Simulation summary

Ca2Sn2AsP (space group P4mm)
functional: mBEEF
calculated band gap Eg: 0.0 eV

ordered Si0.25Ge0.75O2 (space group No. 81), biaxially strained by +2.4% in the (001) plane, cell otherwise fixed
functional: r2SCAN meta-GGA
energy relative to the unstrained structure: 3.053 meV per atom
mean biaxial stress (tension positive): 1.267 GPa

V2Ta3TiN6 (space group No. 155)
functional: DFT (PBEsol)
electron-phonon resistivity at 300 K: 32 μΩ·cm

Al2Zn2Y (space group No. 69)
functional: r2SCAN+rVV10
N(E) within ~0.4 eV of EF: 0.256 states/eV per atom

GaYSc2N4 (space group No. 160), lattice parameters set to Sc2InGaN4 values
functional: DFT-LDA
calculated band gap Eg: 0.3 eV

YLaK2O4 (space group No. 10)
functional: SevenNet-0 (machine-learned potential)
G_VRH: 36.10 GPa
VRH-averaged elastic modulus E: 92.86 GPa
Poisson's ratio (Voigt–Reuss–Hill average): 0.286
longitudinal sound velocity vl (polycrystalline): 5.276 km s⁻¹
polycrystalline shear wave velocity: 2.888 km s⁻¹
Debye temperature (elastic): 367.6 K

RuNb (space group No. 63)
functional: r2SCAN meta-GGA
volume per atom: 16 Å3/atom
observed: RuNb (P4/mmm): volume 15.88 Å³/atom (diffraction)

Ni4CoFeMn6 (space group No. 139)
functional: PET-OMat-S (machine-learned potential)
G_VRH: 60.72 GPa
VRH-averaged elastic modulus E: 162.1 GPa
highest Γ-point phonon frequency of the simulation cell: 273.2 cm^-1
mixing energy relative to Mn3FeNi2 and Mn3CoNi2 in the P4/mmm structure: 1.364 meV per atom
Poisson's ratio (Voigt–Reuss–Hill average): 0.335
longitudinal sound velocity vl (polycrystalline): 5.616 km s⁻¹